Simulation summary

Crystal	Space group	System	Functional	Remark	Result	experiment
Y2Pd4Sn	R-3m	-	r²SCAN	-	lattice constant a 4.544 Å; lattice parameter c 23.61 Å; density 8.521 g/cc; mean distance to the closest neighbouring atom 2.787 Å; shortest interatomic contact 2.666 Å	-
Ti6Ni7	R-3m	(10-11) face, 8.1 Å film	PET-OMat-S (machine-learned potential)	-	E_surf 2.2 J m-2	-
YSc4N5	I4/m	(100) surface, 3.6 Å film	HSE06	-	computed VBM–CBM gap 1.9 eV	-
MgV2Cl6	C2/m	nanosheet, 2 layers	rVV10	not the ground state	magnetization M 0.7 μB/atom	-
AuCuSn2	P3m1	In substituting for Sn (site 4 of 8), 1 in 24	optB88-vdW	doubtful: it includes the strain energy of another functional's geometry	ΔE_sub -0.3 eV	-
CaMgAg4Au	I-4m2	-	LDA	doubtful: it includes the strain energy of another functional's geometry	energy of mixing ΔE_mix (reference states: CaMgAg5 and CaMgAu5, both in space group I-4m2) 0.587 meV per atom	-
Cd3Zn2S2Se3	R3m	(11-20) surface, 6.1 Å film	HSE06	-	E_surf 0.3 J m-2	-
Pt2S3	R-3m	Rh_Pt center (3-fold site), 1 in 12	MS-PBEl	-	density of states N(E) averaged over approximately EF ± 0.4 eV 0.228 states/eV per atom	-
ZrSe2	P-6m2	nanosheet, 1 layer	HSE03	-	IP 6.8 eV	ZrSe2 (P-3m1): ionisation energy 6.12 eV (single crystal, (001) face, photoemission)
Cs2MnSnTe4	Fddd	(001) face, 19.0 Å film	r²SCAN	-	max. atomic spin moment ms 4.203 Bohr magnetons	-
TiNi4Cu	F-43m	Fe_Cu center, 1 in 4	r²SCAN	-	lattice constant a 6.540 Å; mean dopant–neighbour distance over the 16 closest atoms 2.741 Å; per-atom volume change ΔV/V0 0.587 %	-
MnTe2	Cmcm	Mn_Te× center, 24-atom cell	rVV10	-	density of states N(E) averaged over approximately EF ± 0.4 eV 0.429 states/eV per atom; spin polarization near EF -7.28 %; net magnetic moment of the simulation cell (spin only) 3.927 Bohr magnetons; max. atomic spin moment ms 3.829 Bohr magnetons	-
SrCa2Mg2Ga2	R-3m	(11-20) face, 7.3 Å film	r²SCAN	-	mean distance to the closest neighbouring atom 2.974 Å; slab thickness d between the centres of the outermost atoms 5.874 Å; shortest interatomic contact 2.742 Å	-
ordered RuNi3Si1.5Ge0.5	Pm	-	PET-OMat-S (machine-learned potential)	-	transverse elastic wave velocity in the polycrystal 2.823 km s⁻¹; Debye temperature derived from elastic moduli 413.4 K	-
Pd5Ag	-	(010) film, about 12 Å thick, with Pt for the outermost Pd	PBEsol	-	mean distance to the closest neighbouring atom 2.743 Å; height difference Δz between the highest and lowest atoms 9.819 Å; separation between a replacement atom and the closest atom in the rest of the thin film 2.736 Å	-
BaPd2Ag4	I4/mmm	(100) face, 10.5 Å film	PBEsol	-	computed VBM–CBM gap 0.0 eV	-
Ta3Ru	P4/mmm	-	PBEsol	doubtful: two programs disagree under PBEsol	k at 589 nm 3.287; k at 193 nm 2.868	-
tetragonal Pt3Al	P4/mbm	Bi_Pt center (site 3 of 3), 1 in 24	PBEsol	-	density of states N(E) averaged over approximately EF ± 0.4 eV 0.427 states/eV per atom	-
YRhAl4Ge2	R-3m	-	PBEsol	-	min. optical phonon freq. at Γ (imag. as negative) 88.60 cm^-1	-
Sn2TeSeO10	C2	-	MACE-MPA-0 (machine-learned potential)	-	average volume per atom 16 Å³/atom	-
Ag2In	Pnma	(010) face, 4.2 Å film	PBEsol	-	E_surf 0.8 J m-2	-
Ga7AlP2Sb6	Cm	Sn substituting for Ga (site 4 of 7), 1 in 21	N12	doubtful: it includes the strain energy of another functional's geometry	ΔE_sub 0.7 eV	-
Bi2Si3O9	P63/m	Lu substituting for Bi, 1 in 4	mBEEF	doubtful: it includes the strain energy of another functional's geometry	ΔE_sub -5.8 eV	-
ordered Mg0.5Cd0.5S	Pmc2_1	Mg_Cd× center, 32-atom cell	LDA	-	computed widest DOS gap near the Fermi level EF 1.936 eV; computed ε(lowest unoccupied) − ε(highest occupied) 1.936 eV	-
Sr2AuAsO6	C2/m	-	r²SCAN	-	average volume per atom 13 Å³/atom	-
CaLaO4	Cm	-	PBEsol	-	computed VBM–CBM gap 0.0 eV	-
ordered In0.5Al0.5P0.25As0.75	P-4m2	-	r²SCAN	-	average volume per atom 25 Å³/atom	-
Ca2Nb2O7	Fd-3m	Sc_Nb center, 1 in 8	r2SCAN+D3(BJ)	-	net magnetic moment of the simulation cell (spin only) 2 Bohr magnetons; max. atomic spin moment ms 0.437 Bohr magnetons	-
BaPt2Zn4	-	thin (100)-oriented layer, about 8 Å thick (on the ordered crystal's own axes), with Mg for the outermost Zn	HSEsol	-	E_vac − EF 3.5 eV	-
orthogersdorffite (NiAsS)	-	(010) face, 11.2 Å film	HSE06	doubtful: a label or description may not fit the structure that was computed	E_vac − EF 5.1 eV	-
orthorhombic HgO	-	Cd_Hg center, 1 in 16	optB88-vdW	-	computed widest DOS gap near the Fermi level EF 1.070 eV; computed ε(lowest unoccupied) − ε(highest occupied) 1.070 eV	undoped HgO (Pnma): band gap 2.19 eV (photoconductivity)
2H-CuAlO2	P63/mmc	Zr substituting for Al, 1 in 8	LDA	-	computed widest DOS gap near the Fermi level EF 1.796 eV; computed ε(lowest unoccupied) − ε(highest occupied) 0.000 eV	-